stishovite (silicon dioxide) (P42/mnm, tetragonal), (110) surface, 9.0 Å thin film | HSE06@PBE | calculated band gap: 5.51 eV; vs lab value: bulk SiO2 (P42/mnm): optical gap 8.75 eV (single crystal, 290 K, optical absorption threshold)